Simulation summary

Calculations on LiMg2InTe4 (space group I-42m) with r2SCAN+rVV10 yield a V/N of 33.1 A^3/atom. With DFT-r2SCAN, we obtain for trigonal MnTe (space group P3̄m1) a volumetric mass density of 4.80 g cm⁻³, a ΔE vs. competing phases of 19 meV/atom and a cohesive energy (E_coh) of 3.34 eV atom⁻¹. Measurements on MnTe (P63/mmc) find a cohesive energy of 585 kJ/mol (heats of formation). Measurements on MnTe (α, NiAs type, P63/mmc) find a density of 6.14 g/cm³ (from older lattice constants, X-ray lattice constants). Calculations on orthorhombic Rb₂O (space group Pnma) with r2SCAN+rVV10 yield a magnetic moment per atom of 0.00 μ_B/atom. With DFT-r2SCAN, we obtain for monoclinic Cu₂Cr₄TeSe₅Cl₂ (space group P2₁) a magnetic moment per atom of 0.86 μ_B/atom. Calculations on rhombohedral RbLuO₂ (space group R3̄m) with DFT-PBE yield a V/N of 16.7 A^3/atom. Experiment gives it a volume of 15.98 Å³/atom (diffraction). With DFT-r2SCAN, we obtain for orthorhombic LaGd₃Mg₂Ni₃ (space group Amm2) a formation enthalpy of -0.23 eV atom⁻¹. With DFT-PBE, we obtain for wolframite-type GaTaO₄ a volumetric mass density of 7.94 g cm⁻³, a ΔE vs. competing phases of 17 meV/atom and a cohesive energy (E_coh) of 6.28 eV atom⁻¹. With an optimally tuned hybrid with spin-orbit coupling, we obtain for cubic TlB₂F₇ (space group Pa3̄) a calculated band-gap energy of 9.96 eV. With r2SCAN+D4, we obtain for trigonal LuBiTe₃ (space group P3m1) a volumetric mass density of 7.38 g cm⁻³ and a ΔE vs. competing phases of 28 meV/atom. Calculations on cubic CsPbCl₃ (space group P2₁3) with DFT-HSE06 yield a calculated smallest valence-to-conduction band separation at the same k-point of 4.09 eV. With DFT-r2SCAN, we obtain for SrNi5 (space group P6/mmm) a volumetric mass density of 7.46 g cm⁻³, a ΔE vs. competing phases of 41 meV/atom, a cohesive energy (E_coh) of 4.16 eV atom⁻¹ and a D(EF) of 0.90 per eV per atom. Calculations on TlAu(NO2)2 (space group P-1) with DFT-r2SCAN yield a formation enthalpy of -0.27 eV atom⁻¹. With DFT-r2SCAN, we obtain for Sr2LuNbO6 (space group I4mm) a formation enthalpy of -3.35 eV atom⁻¹. Calculations on orthorhombic CuCdBS₃ (space group C222₁) with HSEsol yield a calculated smallest valence-to-conduction band separation at the same k-point of 2.83 eV, a volumetric mass density of 4.62 g cm⁻³ and a ΔE vs. competing phases of 69 meV/atom. With DFT-r2SCAN, we obtain for demicheleite-(Cl) (BiSCl) (space group Pnma) an ion-clamped dielectric constant (r²SCAN) of 6.71. With DFT-r2SCAN, we obtain for cubic LiAgBe₄ (space group F4̄3m) a bulk modulus of 103 GPa. With DFT-r2SCAN, we obtain for LiNbO3-type PbZnO3 (space group R3c) a G of 58 GPa and a Young's modulus of 153 GPa. Calculations on tetragonal Ti₂Sb (space group I4/mmm) with DFT-r2SCAN yield a formation enthalpy of -0.55 eV atom⁻¹. Calculations on tetragonal KRh₂P₂ (space group I4/mmm) with DFT-PBE yield a calculated band-gap energy of 0.00 eV. Calculations on orthorhombic Mn₂PN₃ (space group Cmc2₁) with DFT-r2SCAN yield a largest site-resolved magnetic moment of 3.78 μ_B, a Js of 0.00 T and an energy gain of the FM state over the most stable alternative spin configuration of -314.5 meV per magnetic atom. Calculations on K2Si5S11 (space group P1) with r2SCAN+rVV10 yield a V/N of 22.9 A^3/atom. Calculations on hexagonal ThAs₂O₇ (space group P6₃/mmc) with DFT-PBE yield a volumetric mass density of 3.66 g cm⁻³ and a cohesive energy (E_coh) of 5.41 eV atom⁻¹. In the lab, ThAs2O7 (α, cubic, Pa-3) shows a density of 4.47 g/cm³ (X-ray density, X-ray diffraction). Calculations on orthorhombic Co₉Pd (space group Amm2) with DFT-r2SCAN yield a largest site-resolved magnetic moment of 1.99 μ_B, a Js of 1.73 T, an abs((N_↑ − N_↓)/(N_↑ + N_↓)) at EF of 69 % and an energy gain of the FM state over the most stable alternative spin configuration of 122 meV per magnetic atom. With DFT-HSE06, we obtain for CuAu-ordered CuAlSe₂ a calculated smallest valence-to-conduction band separation at the same k-point of 1.90 eV, a volumetric mass density of 4.72 g cm⁻³ and a ΔE vs. competing phases of 15 meV/atom. Experiment gives CuAlSe2 (I-42d) a band gap of 2.74 eV (single crystal, 77 K, photoreflectance A exciton). Experiment gives CuAlSe2 (chalcopyrite, I-42d) a density of 4.69 g/cm³ (298 K). With r2SCAN+rVV10, we obtain for orthorhombic Cs₂PdBrF₃ (space group Amm2) a V/N of 24.8 A^3/atom. With DFT-r2SCAN, we obtain for InGaTe5 (space group I-4) a formation enthalpy of -0.31 eV atom⁻¹. Calculations on Co2F7 (space group Cm) with r2SCAN+U yield a volumetric mass density of 3.54 g cm⁻³ and a ΔE vs. competing phases of 73 meV/atom. With DFT-r2SCAN, we obtain for ZrAuIn (space group F-43m) a volumetric mass density of 9.89 g cm⁻³, a ΔE vs. competing phases of -76 meV/atom and a cohesive energy (E_coh) of 4.45 eV atom⁻¹. With Slack's formula on PBEsol's elastic constants, we obtain for orthorhombic Ag₂HgBr₄ (space group Cmmm) a Slack-model lattice thermal conductivity κL at 300 K of 0.4 W/m-K. With a learned potential, which relaxed it where DFT didn't, we obtain for hexagonal BaPdPtZn₃ (space group P6̄m2) a MLIP equilibrium volume V0 of 19.30 A^3/atom, a ML-potential formation energy at its own relaxed geometry of -0.540 eV atom⁻¹ and a ML-potential energy above competing phases at the potential's own optimised structure of 40 meV/atom. With DFT-r2SCAN, we obtain for hexagonal SrCaAu₂Si₂ (space group P6̄m2) a volumetric mass density of 6.92 g cm⁻³, a cohesive energy (E_coh) of 4.05 eV atom⁻¹ and a D(EF) of 0.46 per eV per atom. Calculations on rhombohedral perovskite LaGaO₃ with r2SCANh yield a calculated smallest valence-to-conduction band separation at the same k-point of 5.59 eV, a volumetric mass density of 7.29 g cm⁻³ and a ΔE vs. competing phases of -18 meV/atom. In experiments on LaGaO3 (orthorhombic perovskite, Pnma), the band gap is 4.4 eV. In experiments on LaGaO3 (perovskite, Pnma), the density is 7.208 g/cm³ (from unit-cell volume).